Calculated properties

At the PBEsol level, tetragonal PbTiO<sub>3</sub> (uniaxial [110] strain of +1.6%) shows a calculated E<sub>g</sub> of 1.63 eV.

According to PBE+D3(BJ), ReSTe [P-6m2] has a volume per atom of 20.1 Å^3/atom. When ReSTe (F-43m) is measured, the volume is 21.19 Å³/atom (diffraction).

According to r2SCAN, NbSb2 [C2/m] (-3.6% biaxial strain in the (010) plane) has a DOS near E<sub>F</sub> (about ±0.2 eV) of 0.172 states/eV per atom, an E<sub>strained</sub> − E<sub>unstrained</sub> of 44.94 meV atom⁻¹ and an avg. in-plane stress (+ = tension) of -8.976 GPa.

At the PBEsol level, rhombohedral Pb<sub>3</sub>CdSSe<sub>3</sub> [R3m] (under biaxial strain of -2% in the (0001) plane) shows a volume per atom of 25.6 Å^3/atom.

According to PBEsol, SrCaZr2O6 [P4/mmm] has a formation energy of -3.30 eV/atom.

At the PBE level, MgZn [Pm-3m] shows a volume per atom of 18.0 Å^3/atom.

According to GFN1-xTB (tight binding), InN (under biaxial strain of -1.2% in the (0001) plane) (remark: without LO-TO splitting) has a top zone-centre optical mode of 438 cm^-1. Measurements on InN (F-43m) find a highest zone-centre phonon of 457 cm⁻¹ (film, Raman scattering).

At the LDA (VWN) level, trigonal HfSTe [P3m1] shows a DOS near E<sub>F</sub> (about ±0.2 eV) of 0.245 states/eV per atom and an average Fermi velocity of 4.011 10⁵ m/s.

At the r2SCAN level, 2H-SiC [P63mc] (started as wurtzite) shows an energy relative to the Cm phase of -298.6 meV atom⁻¹.

At the PBE level, Ta6GaPb [Pm-3] shows a volume per atom of 18.5 Å^3/atom.

According to SevenNet-0 (machine-learned potential), cubic MgZnAl<sub>4</sub>O<sub>8</sub> [F-43m] has a frequency of the lowest Γ-point optical mode (negative values denote imaginary frequencies) of 189.1 cm^-1.

According to PBEsol, rhombohedral NaBiTi<sub>2</sub>O<sub>6</sub> [R3] has a frequency of the lowest Γ-point optical mode (negative values denote imaginary frequencies) of 101.1 cm^-1, a ⟨ε<sub>∞</sub>⟩ of 6.667, a directionally averaged long-wavelength refractive index of 2.582 and a birefringence (n<sub>e</sub> − n<sub>o</sub>) of -0.216. In the lab, Na0.5Bi0.5TiO3 (alloy, R3c) shows a refractive index of 2.346 (film, at 2066 nm, ellipsometry).